{"compound": "NiO (nickel oxide)", "system": "2D sheet, isotropic in-plane strain of +1.5%", "method": "HSE03", "remark": "doubtful: the cells may be in different spin or electronic states, so their differences needn't come from the stated change", "maximum spin magnetic moment on a single atom [Bohr magnetons]": 1.252}
{"compound": "Gd3RuIr", "space_group": "P63/m", "method": "PBE+U", "maximum spin magnetic moment on a single atom [Bohr magnetons]": 6.980}
{"compound": "GeCrTe3", "space_group": "R-3", "system": "under biaxial strain of +2% in the (0001) plane", "method": "DFT-LDA", "maximum spin magnetic moment on a single atom [Bohr magnetons]": 3.450, "expt.": "unstrained GeCrTe3 (layered van der Waals crystal, ferromagnetic, R-3): ordered moment 3 μB (single crystal, for Cr, 10 K, magnetization)"}
{"compound": "Pb2TiTaO6 (lead titanium tantalum oxide)", "space_group": "P4/mmm", "system": "+1% uniaxial strain parallel to [100]", "method": "DFT-LDA", "remark": "doubtful", "maximum spin magnetic moment on a single atom [Bohr magnetons]": 0.001}
{"compound": "MoCrSi2", "space_group": "P21", "system": "-1.6% biaxial strain in the (001) plane", "method": "DFT (r2SCAN)", "remark": "doubtful", "maximum spin magnetic moment on a single atom [Bohr magnetons]": 1.821}
{"compound": "CdMn3Se4 (cadmium manganese selenide)", "space_group": "P-3m1", "system": "1.5 GPa", "method": "MS2", "maximum spin magnetic moment on a single atom [Bohr magnetons]": 4.294}
{"compound": "ZnMn2Ti2O8", "space_group": "Cmce", "method": "DFT (r2SCAN)", "maximum spin magnetic moment on a single atom [Bohr magnetons]": 3.730}
{"compound": "CdMnSe2 (cadmium manganese selenide)", "space_group": "P3m1", "method": "DFT-LDA", "maximum spin magnetic moment on a single atom [Bohr magnetons]": 4.701}
{"compound": "PbCaZrRuO6", "space_group": "F-43m", "method": "DFT (PBE)", "remark": "doubtful", "maximum spin magnetic moment on a single atom [Bohr magnetons]": 1.079}
{"compound": "LiCrO2 (lithium chromium oxide)", "space_group": "C2/m", "method": "rev-vdW-DF2", "maximum spin magnetic moment on a single atom [Bohr magnetons]": 2.631, "expt.": "LiCrO2 (R-3m): ordered moment 2.68 μB (for Cr, give or take 0.13)"}
{"compound": "V4MnO10 (vanadium manganese oxide)", "space_group": "C2/m", "method": "DFT (r2SCAN)", "maximum spin magnetic moment on a single atom [Bohr magnetons]": 4.500}
{"compound": "HfNbV2O8 (hafnium niobium vanadium oxide)", "space_group": "C2/m", "system": "ferromagnetically ordered", "method": "DFT (PBEsol)", "maximum spin magnetic moment on a single atom [Bohr magnetons]": 1.378}